Simulation summary

At the r2SCAN level, Mn4N (#221) (+0.8% axial strain in the [111] direction) shows a theoretical energy band gap of 0.0 eV.
At the DD-r2SCANH level, Ca3Sc2O6 (I4/mmm) shows a theoretical energy band gap of 5.6 eV.
At the HSE06 level, NiAgAl2 (Fm-3m) shows a theoretical energy band gap of 0.0 eV.
According to PBEsol, ZnPbO3 (R-3) has a theoretical energy band gap of 0.0 eV.
According to HSE12s, AgAlS2 (Pna21) (+3% uniaxial strain along [001]) has a theoretical energy band gap of 3.3 eV. Measurements on AgAlS2 (I-42d) find a band gap of 3.19 eV (the energy of the direct band-edge exciton, at 300 K, by thermoreflectance spectroscopy, on a single crystal).
According to HSE06+D3(BJ), C9H8INO2S (#2) (3 GPa) has a theoretical energy band gap of 3.4 eV.
At the r2SCAN level, Ge3Se4 (#12) (-1.6% biaxial strain parallel to (010)) shows a theoretical energy band gap of 0.0 eV.
According to PBEsol, K2BaCd2S4 (#12) has a theoretical energy band gap of 1.7 eV.
At the LDA level, Nb2Ir2GaBi (I-42d) (on the lattice of Nb2Co2GaBi) shows a theoretical energy band gap of 0.3 eV.
At the WC level, Zr5S8 (#166) shows a theoretical energy band gap of 0.0 eV.
At the r2SCAN+rVV10 level, Na2O (#194) shows a theoretical energy band gap of 0.6 eV.
At the HSE06+D3 level, 3R-WS2 (#160) (+0.5% axial strain in the [1-100] direction) shows a theoretical energy band gap of 1.7 eV. As measured, unstrained WS2 (3R, R3m) has an optical gap of 2.07 eV.